First-principles data

FePt<sub>3</sub>Ni<sub>8</sub> intermetallic (space group #10), +1.5% biaxial strain parallel to (100); SevenNet-l3i5 (machine-learned potential); elastic strain energy: 4.677 meV/atom; mean biaxial stress (tension positive): 4.025 GPa
barium copper selenide (BaCu<sub>2</sub>Se<sub>2</sub>) (space group #62); evGW0@r²SCAN; computed E<sub>gap</sub>: 1.20 eV; vs experimental value: band gap = 1.63 eV (diffuse reflectance)
NiAl<sub>2</sub>Cu<sub>3</sub> intermetallic (space group #47); GGA-PBEsol; ΔE<sub>f</sub>: -0.33 eV/atom
C<sub>18</sub>H<sub>24</sub>N<sub>2</sub>O<sub>4</sub> (space group #2); rVV10 (remark: doubtful); m<sub>e</sub>*: 2.18 mₑ
CuAg<sub>4</sub>Zn<sub>4</sub> intermetallic (space group #139), in the AuAg<sub>4</sub>Zn<sub>4</sub> lattice; HISS; density of electronic states g(E) within roughly 0.2 eV on either side of the Fermi level: 0.251 states/eV per atom
Co<sub>3</sub>Pb intermetallic (space group #63); DFT-LDA; computed E<sub>gap</sub>: 0.00 eV
AlZn<sub>2</sub>NSe<sub>2</sub> (space group #36); HSE; ΔE<sub>f</sub>: -0.85 eV/atom
lead zinc selenide (PbZn<sub>3</sub>Se<sub>4</sub>) (space group #160); r²SCAN; ΔE<sub>f</sub>: -0.70 eV/atom
Zn3Ga3Si2TaO14 (space group P321); GGA-PBEsol (remark: doubtful); direction-averaged hole mass m<sub>h</sub> (harmonic mean): 6.851 mₑ
Ca<sub>3</sub>Ag<sub>2</sub>In intermetallic (space group #123); HSE; ΔE<sub>f</sub>: -0.33 eV/atom
C<sub>26</sub>H<sub>16</sub>Te<sub>2</sub> (space group #13); HSE06+D3(BJ); computed direct band gap: 2.978 eV; direction-averaged hole mass m<sub>h</sub> (harmonic mean): 2.115 mₑ
hafnium vanadium germanide (Hf<sub>4</sub>V<sub>2</sub>Ge<sub>5</sub>) (space group #72); GGA-PBEsol; density of electronic states g(E) within roughly 0.4 eV on either side of the Fermi level: 0.520 states/eV per atom
WTaMoCo<sub>5</sub> intermetallic (space group #8); r²SCAN; lowest zone-center optical phonon frequency (negative if imaginary): 78.27 1/cm
TaVCo<sub>6</sub> intermetallic (space group #25); r²SCAN (remark: doubtful); ΔE<sub>f</sub>: -0.05 eV/atom
ZnInGaSe3Te (space group P1), P1 order with 50% unlike pairs; HSE; density ρ: 5.205 g cm⁻³; average nearest-neighbour interatomic distance: 2.483 angstrom; a-axis lattice constant: 7.046 angstrom; unit-cell edge length b: 8.238 angstrom; c-axis length: 10.90 angstrom
potassium sodium tantalum oxide (KNaTa<sub>2</sub>O<sub>6</sub>) (space group #38), at p = 7.5 GPa; GGA-PBEsol; a-axis lattice constant: 7.848 angstrom; unit-cell edge length b: 5.551 angstrom; c-axis length: 5.551 angstrom; density ρ: 7.141 g cm⁻³; average nearest-neighbour interatomic distance: 2.118 angstrom; minimum distance from O to its nearest neighbors: 1.946 angstrom